Simulation summary

r2SCAN meta-GGA predicts that AlBBi2 in R3m (at 3 GPa) has an average DOS within approximately ±0.2 eV of the Fermi level of 0.095 states/eV per atom. DFT (PBEsol) gives Ge$_3$Hf$_3$N$_8$ in R3 an enthalpy of formation of -0.76 eV atom⁻¹. DFT-LDA predicts that Ga$_2$SeTe in P3m1 has a calculated VBM–CBM gap of 0.25 eV. In the lab, GaTe0.5Se0.5 (alloy, monoclinic, C2/m) shows a band gap of 1.8 eV (nanostructure, photoluminescence). r2SCAN meta-GGA predicts that O$_6$PbSc$_2$Zr in R32 has a calculated min. direct gap of 2.766 eV. DFT (PBE) predicts that 3C-CSi (biaxial ε$_∥$ = +2%, (111) plane) has a static dielectric constant ε$_0$ of 10.6. In the lab, unstrained CSi (3C, F-43m) shows a static permittivity of 9.7 (300 K). HSE06@PBE gives MgGeSn4O6 in P4mm a calculated min. direct gap of 1.490 eV. DFT (PBE) predicts that GaAlO3 in Cm (+1.6% biaxial strain in the (001) plane) has an atomic volume of 10.6 Å3/atom. DFT (PBE) gives GeSn in P6$_3$/mmc (at 4 GPa) (remark: doubtful) an average Fermi velocity of 10.61 10⁵ m/s. DFT-LDA predicts that Ge2SbInSe5 in P3m1 has a hole effective mass (harmonic mean over directions) of 0.241 mₑ. DFT (PBE) gives FeO$_6$RuSc$_2$ in R3 a volumetric mass density of 5.089 g/cm3, a nearest-neighbor distance averaged over all atoms of 2.021 Å, a lattice parameter along the a axis of 5.219 Å, a c-axis lattice parameter of 14.22 Å and a ⟨d$_{NN}$⟩ (Sc site, 6-fold coordination) of 2.131 Å. HSE06 hybrid DFT predicts that SnS2 in I-42d has a calculated min. direct gap of 2.664 eV. Experiment gives SnS2 (CdI2 type, P-3m1) a smallest direct gap of 2.88 eV (single crystal, forbidden direct transitions, optical absorption). DFT (PBEsol) predicts that a sheet of MoS$_4$W (-1% uniaxial strain along the shortest lattice vector) has a strain energy E$_s$ of 1.387 meV/atom and an in-plane uniaxial stress (+ tensile, − compressive) of -1.476 N/m.